First-principles data

## KRh2P2 (potassium rhodium phosphide) in I4/mmm, tetragonal
r²SCAN+D3(BJ)-ATM results
average volume per atom: 19.6 Å³/atom
experiment: volume 19.59 Å³/atom (diffraction)